[revPBE] WSSe, Sb_{S} center in a sheet, 1-in-12 replacement (remark: doubtful): vacuum work function = 4.76 eV
[PET-MAD-S 1.6 (machine-learned potential)] ordered W0.5Mo0.5Se1.5Te0.5 (P3m1), W_{Se}^{0} center (site 3 of 3), 24 atoms per supercell, pure elements as reference (remark: doubtful: it includes the strain energy of another functional's geometry): defect formation enthalpy ΔHf = 5.41 eV
[PBEsol] Na5Cl4Br (R-3m), neutral Cl vacancy (site 1 of 2), 30-atom cell: average outward displacement of the defect's nearest neighbors = -0.001 Å, maximum displacement of a host atom from its unrelaxed position = 0.004 Å
[PBEsol] ScGaAlN3(11-20) (P3m1), thickness t = 7.6 Å: conduction band minimum below the vacuum level = 3.36 eV
[PBEsol] orthorhombic LaScO3 (Pnma), (001) surface, 5.6 Å film: calculated VBM–CBM gap = 3.46 eV; vs experiment: bulk LaScO3 (Pnma): band gap 6.0 eV (onset of optical conductivity)
[LDA] MgSc2Ga2 (P4/mbm), (100) surface, 10.8 Å film: vacuum work function = 3.69 eV
[PBEsol] CsKS(110) (F-43m), thickness t = 10.9 Å: nearest-neighbor distance averaged over all atoms = 3.189 Å, slab thickness d between the centres of the outermost atoms = 8.985 Å, shortest interatomic contact = 3.051 Å
[MACE-MPA-0 (machine-learned potential)] L10 NiFe(110), thickness t = 3.6 Å: surface energy σ = 2.08 J/m²
[SevenNet-l3i5 (machine-learned potential)] GaAl5P6 (P1), V_{P}^{0} center (site 3 of 6), 48 atoms per supercell, pure elements as reference: defect formation enthalpy ΔHf = 4.02 eV
[r2SCAN+D3(BJ)] ordered In0.5Ga0.5S (P-3m1), two-dimensional structure, 2 layers thick: mh* (harmonic average over directions) = 6.549 m0
[PBEsol] LiScO2 (P41212), (001) surface, 8.2 Å film: surface energy σ = 1.26 J/m²
[PBEsol] HfSiO4 (Pmn21): mass per unit volume = 7.402 g/cm3, nearest-neighbor distance averaged over all atoms = 1.860 Å, lattice parameter a = 2.980 Å, b lattice parameter = 9.139 Å, lattice parameter c = 4.457 Å, average nearest-neighbor distance around Si (CN = 6) = 1.846 Å; vs experiment: HfSiO4 (phase not stated): density 6.97 g/cm³
[MACE-MPA-0 (machine-learned potential)] zircon-type YVO4(110), thickness t = 10.1 Å: surface energy σ = 0.84 J/m²
[PBE] RuPtGeSi(001) (P2_1), thickness t = 9.9 Å: vacuum work function = 4.38 eV
[PBEsol] GaAs(110), thickness t = 16.0 Å: ionization energy = 4.93 eV; vs experiment: ionisation energy 5.5 eV (zinc blende, single crystal, (110) face, cleaved in UHV)
[MACE-MPA-0 (machine-learned potential)] Sc3InGa2N6 (Cm), Pb_{In} center, 1-in-4 replacement: substitution energy E_sub = 2.27 eV